DFT results

HSE12 predicts that CsKNa2Te2(10-10) (space group P-3m1) (4.6 Å thin film) has a calculated minimum vertical band gap of 1.794 eV.
hybrid DFT (HSE06) gives the (11-20) surface of Hg2Zn2S3Te (space group P3m1) (8.1 Å film) a calculated minimum vertical band gap of 1.823 eV.
HSEsol gives a two-dimensional crystal of BiSbSe3 (space group Pmn2_1) (thickness of 3 layers) a calculated minimum vertical band gap of 1.477 eV and a hole effective mass mh* harmonically averaged over directions of 0.619 m_0.
DFT-PBEsol predicts that Rb2KRhCl6(10-10) (space group P-3m1) (12.1 Å thin film) has a calculated minimum vertical band gap of 1.857 eV.
DFT (r2SCAN) predicts that the (11-20) surface of Co2MoSi3 (space group R3m) (9.5 Å film) (remark: doubtful: the gap is so narrow that the bands may be crossed or inverted) has a calculated minimum vertical band gap of 0.031 eV.
SCAN+rVV10 gives the (010) surface of BaAgBiSe3 (space group P21/m) (6.4 Å film) a calculated minimum vertical band gap of 1.219 eV.
HSE12s predicts that MgZrNi2Bi2(110) (space group I-42d) (8.7 Å thin film) has a calculated minimum vertical band gap of 0.277 eV.
In the lab, bulk GeS (Pnma) shows a smallest direct gap of 1.59 eV (single crystal, 295 K, photoreflectance). PBE0@PBE predicts that a two-dimensional crystal of orthorhombic germanium monosulfide (thickness of 2 layers) has a calculated minimum vertical band gap of 2.696 eV.
hybrid DFT (HSE06) gives Ga3AlN2As2(010) (space group Cm) (8.9 Å thin film) a calculated minimum vertical band gap of 0.887 eV.
HISS predicts that Ge5SSe3Te(11-20) (space group R3m) (5.9 Å thin film) has a calculated minimum vertical band gap of 1.482 eV.
Experiment gives La2O3 (C-form, Ia-3) an optical gap of 5.6 eV (film, onset of strong absorption, UV absorption edge). hybrid DFT (HSE06) predicts that A-lanthana has a calculated minimum vertical band gap of 5.438 eV.
HSEsol predicts that BeTl2GeTe4(001) (space group I-42m) (9.8 Å thin film) has a calculated minimum vertical band gap of 0.849 eV.
hybrid DFT (HSE06) predicts that a (10-10)-oriented slab of MgSc2SnO6 (film thickness ~9 Å, plane indexed on the ordered lattice) has a calculated minimum vertical band gap of 2.673 eV.
hybrid DFT (HSE06) gives the (100) surface of Li2InSbSe4 (space group I-4m2) (8.4 Å film) a calculated minimum vertical band gap of 0.421 eV.
hybrid DFT (HSE06) gives RbBa2TaO5(100) (space group Immm) (8.1 Å thin film) a calculated minimum vertical band gap of 3.455 eV.
DFT (LDA) gives a two-dimensional crystal of platinum diselenide (space group R-3m) (1-layer) a calculated minimum vertical band gap of 1.536 eV.
HSE06+D3 predicts that WMo3Se4Te4 (space group Cm) has a calculated minimum vertical band gap of 1.638 eV.
N12-SX predicts that a (11-20)-oriented slab of ScTlGeCl6 (thickness ≈ 10 Å, indices referred to the ordered cell, Br substituted for the outermost Cl) has a calculated minimum vertical band gap of 4.163 eV.
HSE06+D3(BJ) gives a two-dimensional crystal of SbSeO (space group C2) (thickness of 2 layers) a calculated minimum vertical band gap of 2.299 eV.
hybrid DFT (HSE06) predicts that CuAsSe2(100) (space group Pna2_1) (7.6 Å thin film) has a calculated minimum vertical band gap of 1.204 eV.
DFT-PBEsol predicts that the (11-20) surface of YPdAs (space group P63mc) (4.3 Å film) has a calculated minimum vertical band gap of 0.914 eV.
N12-SX predicts that RbLiO(110) (space group Pnma) (9.2 Å thin film) has a calculated minimum vertical band gap of 1.719 eV.
HISS predicts that Na2Ta2SeS3(11-20) (space group P3m1) (5.1 Å thin film) (remark: doubtful: the run may have ended in a false, metastable or unconverged electronic or spin state) has a calculated minimum vertical band gap of 0.654 eV.
hybrid DFT (HSE06) predicts that Pb3S2Te (space group C2/c) has a calculated minimum vertical band gap of 1.017 eV.
hybrid DFT (HSE06) predicts that AcHO2(100) (space group P2_1/m) (13.0 Å thin film) has a calculated minimum vertical band gap of 4.515 eV.
HISS+SOC predicts that NaSrAs(110) (space group F-43m) (10.1 Å thin film) has a calculated minimum vertical band gap of 1.806 eV.
hybrid DFT (HSE06) predicts that LiMgCl2Br(010) (space group P2_1/m) (9.4 Å thin film) has a calculated minimum vertical band gap of 5.839 eV.
HSE12 gives InAl3Sb4 (space group Cm) a calculated minimum vertical band gap of 1.890 eV.
DFT (r2SCAN) predicts that Fr2NbSeBr5(100) (space group I4mm) (7.6 Å thin film) has a calculated minimum vertical band gap of 1.819 eV.
DFT-PBEsol predicts that NaPSe3(100) (space group P-1) (11.8 Å thin film) has a calculated minimum vertical band gap of 1.230 eV.
vdW-DF gives a two-dimensional crystal of Tl4ZrSe4 (space group C2/m) (thickness of 2 layers) a calculated minimum vertical band gap of 1.143 eV.
hybrid DFT (HSE06) gives a (0001)-oriented slab of cobalt sesquiselenide (~10 Å thick) (remark: doubtful: the cell's symmetry or starting geometry may have kept it from a lower structure) a calculated minimum vertical band gap of 0.520 eV.